| Crystal | Space group | System | Functional | Remark | Result | experimental value |
|---|---|---|---|---|---|---|
| Au₂Ag₆Bi | Immm | +0.75% shear deformation between [100] and [001] | DFT (PBEsol) | doubtful | density of states within about 0.2 eV of the Fermi level 0.251 states/eV per atom | - |
| C₆H₄INO | P2₁ | - | CAM-B3LYP | - | computed band gap 5.56 eV | - |
| La2Ni2Au | Cmmm | -2.4% biaxial strain in the (001) plane | MACE-MPA-0 (machine-learned potential) | - | energy relative to the unstrained cell 8.194 meV/atom; mean in-plane stress, positive in tension -2.553 GPa | - |
| CoCu₄Al₇ | Cmm2 | at p = 8 GPa | MACE-MPA-0 (machine-learned potential) | - | volume 13.3 Å³/atom | - |
| alpha-AgGaO₂ | - | ε_biax = +1.5% in the (0001) plane | SevenNet-l3i5 (machine-learned potential) | - | energy relative to the unstrained cell 4.196 meV/atom; mean in-plane stress, positive in tension 3.472 GPa | - |
| Sc₂VAsO₈ | I4̄ | +2% strain applied along the [001] axis | HSE06 hybrid DFT | - | computed smallest direct gap 4.390 eV; energy relative to the unstrained cell 1.990 meV/atom; uniaxial stress, positive in tension 3.265 GPa | - |
| CuCo₅ | Cmmm | ε_biax = +0.75% in the (100) plane | PBEsol+DMFT | - | largest lasting moment of a d shell in the paramagnet 1.267 μB; largest instantaneous moment of a d shell 1.739 μB; mass enhancement of the quasiparticles 3.052 | - |
| PbZn₂SeTe₂ | P3m1 | - | SevenNet-0 (machine-learned potential) | without LO-TO splitting | top optical phonon 171 cm-1 | - |
| YMn₂GeSi | I4mm | - | DFT (PBEsol) | - | density of states within about 0.2 eV of the Fermi level 0.570 states/eV per atom; spin polarisation near the Fermi level -17.54 %; largest spin moment on one atom 1.889 μB; magnetocrystalline anisotropy (positive for an easy axis) 0.189 meV/atom; magnetocrystalline anisotropy per volume (positive for an easy axis) 1.946 MJ/m³; orbital moment of the most magnetic element 0.026 μB | - |
| HfSi | Fm3̄m | - | r2SCAN meta-GGA | - | volume 19.1 Å³/atom | HfSi (Pnma): volume 16.97 Å³/atom (diffraction) |
| PtTi₄Al₅ | P4/m | +2.4% strain applied along the [001] axis | LAK | - | density of states within about 0.2 eV of the Fermi level 0.508 states/eV per atom | - |
| BaMgAgGa2 | F222 | - | PET-OMat-S (machine-learned potential) | - | energy of formation -0.30 eV/atom | - |
| CsKTi₂O₁₂I₂ | C2 | ε_biax = +2.4% in the (001) plane | PET-MAD-S 1.6+D3(BJ) (machine-learned potential) | - | energy relative to the unstrained cell 4.129 meV/atom; mean in-plane stress, positive in tension 1.673 GPa | - |
| MgCd₂Zn₂O₅ | F222 | - | DFT (PBEsol) | - | onset of strong absorption (10 per μm) 2.109 eV; reflectance at 589 nm 14.46 %; refractive index at 589 nm 2.094; extinction coefficient at 589 nm 0.468; refractive index at 193 nm 2.009; extinction coefficient at 193 nm 0.593 | - |
| PbBeSSe | Cm | - | r2SCAN meta-GGA | doubtful: it includes the strain energy of another functional's geometry | energy of formation -0.68 eV/atom | - |
| Mg₃TiRh₄ | P4/mmm | - | DFT (PBEsol) | - | volume 14.4 Å³/atom | - |
| Zn₃CuS₄ | P4̄3m | +2% strain applied along the [111] axis | DFT (PBEsol) | - | density of states within about 0.2 eV of the Fermi level 0.572 states/eV per atom; energy relative to the unstrained cell 2.156 meV/atom; uniaxial stress, positive in tension 1.912 GPa | - |
| TiRh₄ZnCdAl | P4mm | +1% strain applied along the [001] axis | DFT (PBEsol) | - | volume 14.2 Å³/atom | - |
| Pb₃HgS₄ | P4/mmm | - | DFT-LDA | - | volume 24.1 Å³/atom | - |
| MgCoIr₂B | P4/mmm | - | HSE06 hybrid DFT | - | computed band gap 0.00 eV | - |
| Ti₅Mn₄Co | P4/mmm | - | PET-OMat-S (machine-learned potential) | - | lowest optical phonon at the zone centre (negative if imaginary) 58.22 cm⁻¹ | - |
| Ba₂Pd₃O₅ | Cmmm | at p = 15 GPa | r2SCAN meta-GGA | doubtful | lattice constant c 3.434 Å | - |
| Hf₃Sn₂Se₇Te₃ | P3m1 | - | rev-vdW-DF2 | - | density of states within about 0.4 eV of the Fermi level 0.241 states/eV per atom | - |
| Ca₂SeF₂ | P3̄m1 | same cell size and shape as Ca₂SF₂ | HSE06 hybrid DFT | - | computed smallest direct gap 4.012 eV; shear modulus (Hill average) 42.48 GPa; Young's modulus (Hill average) 108.7 GPa; elastic constant C11 122.4 GPa; elastic constant C12 50.09 GPa; elastic constant C13 62.70 GPa | - |
| CsB₃S₅ | P1 | +3% strain applied along the [100] axis | DD-r2SCANH | - | computed smallest direct gap 4.607 eV | - |
| HfRuFeGe | F-43m | on the lattice of TiRuFeGe | r2SCAN meta-GGA | - | computed smallest direct gap 0.407 eV | - |
| Ga₂As₂Se₃Te₃ | P2/m | same cell size and shape as Ga₂Sb₂Se₃Te₃ | r2SCAN+D3(BJ) | - | bulk modulus 15 GPa | - |
| rhombohedral BiFeO₃ | - | +5.4% shear deformation between [0001] and [112̄0] | vdW-DF-cx | - | computed band gap 0.88 eV | - |
| Zr₃W₂ | I4/mmm | [001] axis strained by +1.6%, remaining dimensions unchanged | DFT (PBEsol) | - | density of states within about 0.2 eV of the Fermi level 1.503 states/eV per atom; energy relative to the unstrained cell 2.341 meV/atom; uniaxial stress, positive in tension 2.524 GPa | - |
| o-HfO₂ | Pca2₁ | -1.5% strain applied along the [001] axis | PET-OMat-S+D3(BJ) (machine-learned potential) | - | volume 11.0 Å³/atom | unstrained HfO2 (P21/c): volume 11.53 Å³/atom (diffraction) |
| KLaHf₂O₆ | Amm2 | - | PET-OMAD-S (machine-learned potential) | - | volume 13.8 Å³/atom | - |
| Fe₄Ir | I4/m | ε_biax = -2.4% in the (100) plane | PBEsol+DMFT | - | computed band gap 0.00 eV | - |